Computed values

compound, space group, system, theory, remark, top zone-centre optical mode [cm^-1], experiment
IrCuAl₂, P4/mmm, -, DFT-PBE, without LO-TO splitting, 379, -
SnGeSi₆, P4̄2m, under 1.5 GPa, DFT-PBE, without LO-TO splitting, 468, -
GaS, -, sheet, RPBE, without LO-TO splitting, 348, -
NaCl, -, -, DFT-PBEsol, without LO-TO splitting, 169, "NaCl (Fm-3m): highest zone-centre phonon = 164 cm⁻¹ (film, far-infrared transmission)"
B2 TiAu, Pm-3m, -, PET-OMat-S (machine-learned potential), without LO-TO splitting, 136, -
InGaAlN₃, P3m1, -, DFT-PBEsol, without LO-TO splitting, 741, -
cubic LaAlO₃, Pm3̄m, "(001) biaxial strain, ε = +2%", DFT-PBE, without LO-TO splitting, 689, -
InAl₂N₃, P3m1, uniaxial strain ∥ [112̄0]: +2%, DFT-PBE, without LO-TO splitting, 757, -